Simulation summary

Task: estimate the DFT-r2SCAN result for BiCuOTe [P4/nmm].
Answer: calculated least direct gap 0.36 eV and calculated band gap with spin-orbit coupling 0.00 eV
In the lab, it shows a band gap of 0.4 eV (optical measurement).